DFT results

We ran r²SCAN on Sc4Ru3Ga (#166) and found that its cell volume per atom is 17 Å^3/atom.
When ZnIn2SeS3 (#10) is calculated with r2SCAN+rVV10, the cell volume per atom is 24 Å^3/atom.
When Sc2GeSe (#141) is calculated with r²SCAN, the cell volume per atom is 21 Å^3/atom.
Experimentally, V3S4 (C2/m) has a volume of 15.62 Å³/atom (diffraction). When V3S4 (#12) is calculated with r²SCAN, the cell volume per atom is 17 Å^3/atom.
We ran r2SCAN+rVV10 on Ag2BeSnTe4 (#82) and found that its cell volume per atom is 30 Å^3/atom.
When Nb4MoSb4 (#87) is calculated with r²SCAN, the cell volume per atom is 21 Å^3/atom.
We ran r²SCAN on Hf2Zr6N (#164) and found that its cell volume per atom is 21 Å^3/atom.
When Fe2Pt3Al (#123) is calculated with r²SCAN, the cell volume per atom is 14 Å^3/atom.
In the lab, CsTmSiS4 (P212121) shows a volume of 26.38 Å³/atom (diffraction). We ran r²SCAN on CsTmSiS4 (#19) and found that its cell volume per atom is 27 Å^3/atom.
We ran r²SCAN on PrPdAl (P-62m) and found that its cell volume per atom is 21 Å^3/atom.
We ran r2SCAN+U on Fe13O15 (P-1) and found that its cell volume per atom is 11 Å^3/atom.
When SrPd2Al (#62) is calculated with r²SCAN, the cell volume per atom is 20 Å^3/atom.
Measurements on IrSb3 (Im-3) find a volume of 24.73 Å³/atom (diffraction). When skutterudite IrSb3 is calculated with r2SCAN+rVV10, the cell volume per atom is 25 Å^3/atom.
When NbMo (#65) is calculated with r²SCAN, the cell volume per atom is 17 Å^3/atom.
Experimentally, Ag2SeO4 (Fddd) has a volume of 14.60 Å³/atom (diffraction). We ran r2SCAN+rVV10 on Ag2SeO4 (Fddd) and found that its cell volume per atom is 14 Å^3/atom.
When RuRh (#187) is calculated with r²SCAN, the cell volume per atom is 14 Å^3/atom.